Computed values

Q: What does DFT (r2SCAN) give for Zr3Fe7B2 (R-3m)?
A: The bulk modulus K is 156 GPa.

Q: What does r2SCAN+rVV10 give for C11H10Cl2CuIN2S2 (P-1, #2)?
A: The average Bader charge of N is -1.32 e, the average Bader charge of H is 0.09 e, the average Bader charge of Cu is 0.55 e, the average Bader charge of C is 0.18 e, the average Bader charge of S is 0.10 e and the average Bader charge of I is -0.53 e.

Task: estimate the DFT (r2SCAN) result for Sr2Rh4ZnSn3 (P-4m2, #115).
Answer: volume-normalised absorption cross-section of a small spherical particle in water over 400–700 nm 24 μm²/μm³ and volume-normalised absorption cross-section of a small spherical particle in water over 700–1350 nm 5.8 μm²/μm³

Task: estimate the DFT (r2SCAN) result for TiAlSi (Cmcm, #63).
Answer: unscreened Drude plasma frequency ħω_p 4.45 eV, lowest unscreened intraband plasma energy over electric-field directions 3.30 eV, first (lowest) plasmon energy 18.08 eV, total solar absorptance of an opaque surface 45 %, daylight transmission at 10 nm thickness 20 % and spectral width of the hyperbolic regime 0.00 eV

Task: estimate the DFT (r2SCAN) result for La2NiGe2 (C2/m, #12).
Answer: shortest Ni–Ge distance 2.42 Å and shortest La–Ge distance 3.07 Å

Q: What does r2SCAN+rVV10 give for Sr8AgBi5 (I-4, #82)?
A: The electron effective mass is 2.20 m_e.

Task: estimate the DFT (r2SCAN) result for VFe4Ir15 (P4/mmm, #123).
Answer: mean atoms-in-molecules (AIM) basin volume for V 8.3 Å3, mean atoms-in-molecules (AIM) basin volume for Fe 9.0 Å3 and mean atoms-in-molecules (AIM) basin volume for Ir 15.4 Å3

Q: What does r2SCAN+rVV10 give for MnH2S2 (C2/m, #12)?
A: The E_above_hull is 79 meV per atom, the atomization energy per atom is 3.32 eV per atom and the mass density is 2.51 g cm⁻³.

Task: estimate the DFT (r2SCAN) result for ScHfCu2 (Fm-3m).
Answer: formation energy per atom -0.16 eV per atom

Task: estimate the r2SCAN+rVV10 shifted to the HSE06 gap result for Cs2Sn2Se3 (P-1).
Answer: refractive index for 589 nm light polarised at an angle of 39° to the b-axis 2.58, refractive index at 589 nm for light polarized at 26° to a 3.17 and refractive index at 589 nm at 18° to the c axis 3.56

Q: What does DFT (r2SCAN) give for VNiPd (Imm2, #44)?
A: The plasma frequency is 3.17 eV, the Fermi velocity v_F (rms) is 2.83 ×10⁵ m/s, the ρ_0λ product is 15.0 ×10⁻¹⁶ Ω m², the smallest intraband plasma frequency is 2.46 eV, the max. plasma freq. is 3.48 eV and the resistivity scaling figure of merit ρλ for the best axis is 11.6 ×10⁻¹⁶ Ω m².

Q: What does DFT (r2SCAN) give for BaSrMg2 (P4/mmm)?
A: The DOS at the Fermi level is 0.79 per eV per atom.

Q: What does r2SCAN+rVV10 give for KSr2LaSe4 (P2/m)?
A: The cell volume per atom is 30.6 Å^3/atom.

Q: What does hybrid DFT (HSE06) give for Y5BiSb4 (R-3m, #166)?
A: The calculated energy gap is 0.00 eV.

Task: estimate the hybrid DFT (HSE06) result for MnP3O9 (P-1, #2).
Answer: calculated energy gap 3.34 eV

Q: What does r2SCAN+rVV10 give for Pd(AsF6)2 (P-1, #2)?
A: The electric field gradient (EFG) V_zz at arsenic nuclei is 2.91 ×10²¹ V/m², the η_Q(As) is 0.24, the absolute value of eQV_zz/h at the arsenic nucleus is 21.9 MHz and the highest ν_NQR(As) is 11.1 MHz.

Q: What does r2SCAN+U give for CrTcO4Cl (P-1, #2)?
A: The energy separation to the next valence band of the same spin is 0.13 eV.

Q: What does DFT (r2SCAN) give for Sc4RhCu2Zn (R-3m, #166)?
A: The resistivity × MFP, worst axis is 13.7 ×10⁻¹⁶ Ω m².

Q: What does DFT (r2SCAN) give for YSc3Cu8 (P3m1, #156)?
A: The bulk modulus K is 110 GPa.

Task: estimate the DFT (r2SCAN) result for GaO (P41212, #92).
Answer: calculated E_g^dir 4.16 eV

Task: estimate the r2SCAN+rVV10 result for LiMg2InTe4 (I-42m, #121).
Answer: electron effective mass 0.58 m_e

Q: What does DFT (r2SCAN) give for YPb2 (Cmcm, #63)?
A: The Y 4d PDOS per atom integrated over occupied states is 2.1, the centroid of the occupied Y 4d PDOS (E_F = 0) is -1.85 eV, the Pb 6s PDOS per atom integrated over occupied states is 1.6, the centroid of the occupied Pb 6s PDOS (E_F = 0) is -8.47 eV, the Pb 6p PDOS per atom integrated over occupied states is 2.6 and the centroid of the occupied Pb 6p PDOS (E_F = 0) is -2.20 eV.

Task: estimate the r2SCAN+rVV10 result for BaY2O2 (I4/mmm, #139).
Answer: modulus of elasticity in shear 18.8 GPa, Young's modulus (Y) 48.0 GPa, Poisson ratio 0.28, mass density 4.01 g cm⁻³, bulk modulus (K) 35.6 GPa and Ranganathan–Ostoja-Starzewski anisotropy index 3.7

When OsOF5 (Pnma) is measured, the volume is 14.82 Å³/atom (diffraction).
Task: estimate the r2SCAN+rVV10 result for OsOF5 (Pnma, #62).
Answer: cell volume per atom 13.1 Å^3/atom

Task: estimate the r2SCAN+U result for RbLuNiO3 (Cmcm, #63).
Answer: electric field gradient (EFG) V_zz at rubidium nuclei 7.85 ×10²¹ V/m², η_Q(Rb) 0.48, absolute value of eQV_zz/h at the rubidium nucleus 25.3 MHz, highest ν_NQR(Rb) 13.1 MHz, electric field gradient (EFG) V_zz at lutetium nuclei 17.8 ×10²¹ V/m² and η_Q(Lu) 0.84

Q: What does r2SCAN+U give for Li3MnO4 (Pmn21, #31)?
A: The 300 K effective density of valence-band states N_V is 4e+20 cm^-3, the energy separation to the next valence band of the same spin is 0.00 eV and the separation of the valence-band edges of the two spin channels is 1.24 eV.

Q: What does r2SCAN+rVV10 give for Cs2TaCl4F2 (C2/m, #12)?
A: The formation energy per atom is -2.49 eV per atom.

Task: estimate the r2SCAN+rVV10 result for C14H12F2N2O3 (P-1, #2).
Answer: energy offset between the first and second valence bands 0.01 eV

Q: What does r2SCAN with spin–orbit coupling give for LiPaPN (P4/nmm, #129)?
A: The spin splitting of the valence band is 0.00 meV, the k-linear spin-splitting coefficient of the valence band is 0.00 eV Å, the conduction-band spin splitting Δ_c is 0.00 meV and the spin-splitting parameter α of the conduction band is 0.00 eV Å.

Task: estimate the r2SCAN+U+rVV10 result for FrTiI3 (C2/m, #12).
Answer: energy separation to the next valence band of the same spin 0.00 eV

Q: What does DFT (r2SCAN) give for hexagonal Nb5Si3?
A: The imaginary dielectric function ε_2 (interband only) at 0.5 eV is 70, the imaginary dielectric function ε_2 (interband only) at 0.75 eV is 60, the imaginary dielectric function ε_2 (interband only) at 1 eV is 44, the imaginary dielectric function ε_2 (interband only) at 1.25 eV is 34, the imaginary dielectric function ε_2 (interband only) at 1.5 eV is 29 and the imaginary dielectric function ε_2 (interband only) at 2 eV is 28.

Task: estimate the r2SCAN+rVV10 result for Tl2HgSnCl4 (C2/m, #12).
Answer: Tl 6s PDOS per atom integrated over occupied states 1.9, occupied Tl 6s band centre relative to the VBM -4.15 eV, Tl 6p PDOS per atom integrated over occupied states 0.9, Hg 5d PDOS per atom integrated over occupied states 10, occupied Hg 5d band centre relative to the VBM -5.45 eV and Sn 5s PDOS per atom integrated over occupied states 1.9